crystal; space group; system; method; remark; result; expt.
FeMnNi2; P4/mmm; (110) surface plane, 7.4 Å film; LDA; -; total magnetic moment per atom 1.9 Bohr magnetons per atom; -
NTa; P-62m; (10-10) surface plane, 12.0 Å film; PBEsol; -; "average nearest-neighbor distance 2.075 Å; slab thickness d between the centres of the outermost atoms 10.13 Å; closest atom–atom distance 2.038 Å"; -
Cd2Hg2SeTe3; Cm; -; r2SCAN; -; excess enthalpy over a mechanical mixture of Cm Cd4SeTe3 and Cm Hg4SeTe3 3.594 meV per atom; -
wolframite InO4Ta; P2/c; -; PBEsol; -; volume 12 A^3/atom; volume = 11.98 Å³/atom (diffraction)
CoNiSi2Zr; I-4m2; (100) surface plane, 5.6 Å film; PBEsol; -; E_surf 2.6 J/m^2; -
Pt2Se6Zr; P-3m1; point defect I_Se (site 2 of 3), 1 in 24; r2SCAN+D3(BJ); -; "cell length a 3.747 Å; cell parameter along the c axis 16.90 Å; mean dopant–neighbour distance over the 3 closest atoms 2.736 Å; relative variation of the volume per atom 1.564 %"; -
Ag2AsNbO6; R32; -; PBEsol; -; volume 14 A^3/atom; -
AlLi2O4V; P2/m; point defect Sn_Al, 1 in 4; PBE; -; "cell length a 5.191 Å; lattice parameter b 2.899 Å; cell parameter along the c axis 5.186 Å; mean dopant–neighbour distance over the 6 closest atoms 2.091 Å; relative variation of the volume per atom 4.826 %"; -
ZrN; -; (10-10) film, about 8 Å thick, with Ta for the outermost Zr; PBEsol; -; electronic DOS in a window of about ±0.2 eV centered on the Fermi energy 0.334 states/eV per atom; -
NbMo3Se8; Pmm2; -; rVV10; -; volume 22 A^3/atom; -
ordered PtIn1.5Ga0.5; P-4m2; neutral point defect Ga_i, 24-atom cell, from the pure elements; PBE; -; formation enthalpy 1.1 eV; -
CSi3; P-4m2; point defect Co_Si (next to 2 C), 1 in 24; BLYP; doubtful: it includes the strain energy of another functional's geometry; energy of substitution 0.2 eV; -
AlF7Na2Ni; Imma; -; r2SCANh; -; "computed largest spacing between adjacent energy levels near the Fermi level 5.357 eV; computed highest occupied to lowest unoccupied eigenvalue gap 5.357 eV; max. atomic spin moment ms 1.752 Bohr magnetons"; AlF7Na2Ni (phase not stated): ordered moment = 1.1 μB (for Ni, 4.2 K, neutron diffraction)
InN; F-43m; -; MACE-MPA-0 (machine-learned potential); -; volume 16 A^3/atom; InN (P63mc): volume = 15.39 Å³/atom (diffraction)
PtRu2; R32; point defect Ni_Pt, 25% Ni; PBE+SOC; -; electronic DOS in a window of about ±0.4 eV centered on the Fermi energy 1.123 states/eV per atom; -
2H-S2Sn; P-3m1; sheet, 1 layer; LDA; -; hole conductivity effective mass (directional harmonic mean) 0.455 mₑ; -
S3TaTeW; P3m1; -; rev-vdW-DF2; -; "cell length a 3.339 Å; cell parameter along the c axis 12.61 Å"; -
Ni2SSe; P4mm; sheet, 3 layers; rev-vdW-DF2; -; electronic DOS in a window of about ±0.2 eV centered on the Fermi energy 1.204 states/eV per atom; -
C3NbTaTi; I4mm; (110) surface plane, 6.6 Å film; PBEsol; -; E_vac − EF 3.6 eV; -
Hg5Se4Te; I-4m2; (100) surface, 4.4 Å film; LDA; -; computed smallest valence-to-conduction band gap at the same k-point 1.056 eV; -
ordered Hg0.5Zn0.5S; P3m1; (11-20) surface plane, 5.9 Å film; PBEsol; -; CBM depth below vacuum 4.2 eV; -
Heusler Co2MnSi; Fm-3m; (110) surface plane, 7.9 Å film; PBEsol; -; "electronic DOS in a window of about ±0.2 eV centered on the Fermi energy 0.699 states/eV per atom; spin polarization P close to the Fermi level 18.51 %; max. atomic spin moment ms 3.256 Bohr magnetons"; -
GaInO3; R3; -; PBEsol; -; volume 12 A^3/atom; GaInO3 (P63/mmc): volume = 11.42 Å³/atom (diffraction)
HfO4Si; I4_1/amd; -; PBEsol; -; computed band gap 5.3 eV; HfO4Si (amorphous): band gap = 6.0 eV
Bi4Se3Te3; P2/m; sheet, 1 layer; HSE06; -; computed band gap 1.4 eV; -
Mo; Im-3m; (111) surface, 4.5 Å film; PBEsol; doubtful; electronic DOS in a window of about ±0.2 eV centered on the Fermi energy 0.650 states/eV per atom; -
NiAs-type CrSb; -; (10-10) surface plane, 10.1 Å film; AM05; -; E_vac − EF 4.6 eV; -
As2Cd; I4_122; point defect Ag_Cd, 1 in 8; PBEsol; -; energy of substitution 0.9 eV; -
GeSi2; Imm2; (010) surface, 17.7 Å film, hydrogen-capped; HSE06@PBE; -; E_vac − E_VBM 4.9 eV; -
ordered Ga0.5Al0.5As; Cm; (010) surface plane, 10.0 Å film; LDA; -; CBM depth below vacuum 4.0 eV; -
ordered Sc0.25Al0.75N; Pm-3m; -; PBEsol; -; formation enthalpy -1.4 eV per atom; -
FeSb2; -; (010) film, about 13 Å thick, with P for the outermost Sb; LDA; -; total magnetic moment per atom 0.2 Bohr magnetons per atom; -